[PBE+D3(BJ)] hexagonal MoSSe [No. 187] (remark: without LO-TO splitting): highest zone-center phonon frequency = 455 cm⁻¹ [experimental value: MoSSe (P3m1): highest zone-centre phonon = 442 cm⁻¹ (film, 1 layer, 10 K, Raman)]
[vdW-DF2] trigonal SiGe [No. 156], on the lattice of SiSn (remark: doubtful): density of states within about 0.2 eV of the Fermi level = 0.122 states/eV per atom
[PBEsol] cubic GeTe: volume = 25.7 Å³ per atom [experimental value: volume = 26.81 Å³/atom (diffraction)]
[PBEsol] rhombohedral Hf2GeSn [No. 160]: formation energy = 0.61 eV per atom
[PBE] orthorhombic Na2OsCl3Br3 [No. 42]: density of states within about 0.2 eV of the Fermi level = 0.504 states/eV per atom, spin polarisation near the Fermi level = -99.34 %, largest spin moment on one atom = 1.460 μB
[PET-MAD-S 1.6 (machine-learned potential)] tetragonal Sr2AsH [No. 123]: bulk modulus = 38 GPa
[rev-vdW-DF2] WMoSTe3 [Pmc21], +3% biaxial strain in the (001) plane: calculated band gap = 0.35 eV
[PBEsol] W2SeO9 [Cmmm], on the lattice of W2MoO9: calculated band gap = 0.00 eV
[PBEsol] monoclinic HfTiO4 [No. 7], -2.4% biaxial strain in the (001) plane: lattice constant a = 4.814 Å, lattice constant b = 4.827 Å, lattice constant c = 5.423 Å, density = 7.687 g/cm³, mean distance to the nearest neighbour = 1.891 Å, shortest distance from Hf to its first shell of neighbours = 2.017 Å [experimental value: unstrained HfTiO4 (Pbcn): density = 7.21 g/cm³]
[HSEsol] hexagonal AgLi2CuS2 [No. 187], at 12 GPa: calculated band gap = 1.02 eV
[LDA] hexagonal MoTe2, +0.75% biaxial strain in the (0001) plane: mean electron effective mass = 0.51 electron masses
[PBE] rhombohedral Sb2B3N5 [No. 160], at 2.5 GPa: density of states within about 0.2 eV of the Fermi level = 0.255 states/eV per atom